First-principles data

Within r²SCAN, KTlS [P21/m] is found to have a V/N of 32 A^3/atom.
WNi2 [P6/mmm] was studied in rMS-RPBEl, where its V/N equals 12 A^3/atom.
Pt2Au [I4/mmm] was studied in PET-OMat-S (machine-learned potential), where its V/N equals 16 A^3/atom.
Ga2SiSe [I-42d] ((100) in-plane biaxial strain of +1%) was studied in SevenNet-l3i5 (machine-learned potential), where its V/N equals 25 A^3/atom.
ScZrRuRh [F-43m] was studied in MACE-MPA-0 (machine-learned potential), where its V/N equals 17 A^3/atom.
Mg4SeTe3 [I-42m] (+0.8% biaxial strain in the (001) plane) was studied in GGA-PBEsol, where its V/N equals 32 A^3/atom.
Sn4Te5 [I4/m] was studied in mBEEF, where its V/N equals 33 A^3/atom.
Within TM, trigonal Mg3Sb2 is found to have a V/N of 25 A^3/atom. In the lab, it shows a volume of 26.18 Å³/atom (diffraction).